Simulation summary

| formula | symmetry | method | remark | formation energy per atom [eV/atom] | experimental value |
|---|---|---|---|---|---|
| orthorhombic silicon(IV) sulfide | - | HSE06+D3(BJ) | doubtful: it includes the strain energy of another functional's geometry | -0.8 | formation enthalpy -250 kJ/mol (298 K, thermochemical tables) |
| AsBaLi | P-6m2, #187 | r2SCAN+D3(BJ) | - | -1.1 | - |
| CdHgSe4Zn2 | P-42m, #111 | LDA | - | -0.5 | - |
| CdLuAsS | R3m | AM05 | - | -0.7 | - |